DFT results

Task: estimate the DFT (PBE) result for ScInAl4N6 (space group Cm).
Answer: a-axis lattice constant 5.661 Å, cell length b 9.847 Å, lattice parameter c 5.153 Å and lattice parameter β (conventional cell) 90.12 °

Task: estimate the DFT (r2SCAN) result for an oxygen-on-nitrogen substitution (site 1 of 4) in Ti3Mo3C2N4 (space group P3m1) (O doping level: 25%).
Answer: a-axis lattice constant 2.905 Å, lattice parameter c 16.57 Å, average of the 6 shortest interatomic distances from the doping site 2.184 Å and relative change in volume per atom -0.108 %

Task: estimate the PBE+D3(BJ) result for an iodine-on-selenium substitution in Ga4SeS3 (space group P3m1) (-2.4% biaxial strain in the (0001) plane, 1/4 doping).
Answer: a-axis lattice constant 3.546 Å, lattice parameter c 15.85 Å, average of the 3 shortest interatomic distances from the doping site 2.751 Å and relative change in volume per atom 0.119 %

Q: What does DFT (PBEsol) give for Zn2SSe (space group P-4m2)?
A: The a-axis lattice constant is 3.884 Å and the lattice parameter c is 5.491 Å.

Task: estimate the DFT (r2SCAN) result for Sb substituting for Ge (site 1 of 6) in SnSi5Ge6 (space group Pm) (1 in 12).
Answer: a-axis lattice constant 6.999 Å, cell length b 4.025 Å, lattice parameter c 9.759 Å, average of the 4 shortest interatomic distances from the doping site 2.609 Å and relative change in volume per atom 2.225 %

Q: What does DFT (PBE) give for an aluminum-on-germanium substitution (2-fold site) in Ge2STe (space group Pm) ((001) biaxial strain ε∥ = +0.8% (ordered-cell indexing), 1 of 16 sublattice sites)?
A: The a-axis lattice constant is 4.384 Å, the cell length b is 4.039 Å, the lattice parameter c is 5.918 Å, the average of the 2 shortest interatomic distances from the doping site is 2.391 Å and the relative change in volume per atom is -2.369 %.

Task: estimate the DFT (PBE) result for V substituting for Ti in TiNiSi (space group P4/nmm) (12.5% V).
Answer: a-axis lattice constant 3.594 Å, lattice parameter c 6.198 Å, average of the 9 shortest interatomic distances from the doping site 2.666 Å and relative change in volume per atom -1.005 %

Q: What does DFT (PBEsol) give for Ti2PdAu (space group Pmm2)?
A: The a-axis lattice constant is 2.760 Å, the cell length b is 4.617 Å and the lattice parameter c is 4.901 Å.

Task: estimate the DFT (r2SCAN) result for an arsenic-on-sulfur substitution in Cd4TeS3 (space group P-43m) (substituted fraction x = 1/12).
Answer: a-axis lattice constant 6.062 Å, average of the 4 shortest interatomic distances from the doping site 2.605 Å and relative change in volume per atom 0.541 %

Measurements on Mg2SiO4 (Imma) find a = 5.7, b = 11.438, c = 8.257 Å (diffraction, on the paper's own axes).
Q: What does DFT (PBEsol) give for wadsleyite (dimagnesium silicate)?
A: The a-axis lattice constant is 5.712 Å, the cell length b is 11.46 Å and the lattice parameter c is 8.261 Å.

Q: What does DFT (PBE) give for TaWMoN3 (space group P3m1)?
A: The a-axis lattice constant is 2.906 Å and the lattice parameter c is 8.633 Å.

Experiment gives YF3 (Pnma) a density of 5.069 g/cm³.
Task: estimate the DFT (PBEsol) result for YF3 (yttrium trifluoride) (space group Pm-3m).
Answer: a-axis lattice constant 4.331 Å, volumetric mass density 2.983 g/cm3, average nearest-neighbor distance 2.165 Å and mean Y–neighbor distance (6 nearest neighbors) 2.165 Å

Task: estimate the DFT (PBEsol) result for Ga2ScInO6 (space group R3).
Answer: a-axis lattice constant 5.186 Å and lattice parameter c 14.02 Å

Q: What does DFT (r2SCAN) give for InNa3O2 (space group Pmmm)?
A: The a-axis lattice constant is 3.355 Å, the cell length b is 4.411 Å and the lattice parameter c is 6.867 Å.

Q: What does DFT (PBEsol) give for ZnGeCSe (space group I212121) (ε_biaxial = +3%, strain plane (100) in the ordered-cell basis)?
A: The a-axis lattice constant is 4.748 Å, the cell length b is 5.256 Å and the lattice parameter c is 10.92 Å.

Q: What does DFT (PBE) give for SiGe (space group Cm)?
A: The a-axis lattice constant is 17.29 Å, the cell length b is 3.972 Å and the lattice parameter c is 7.935 Å.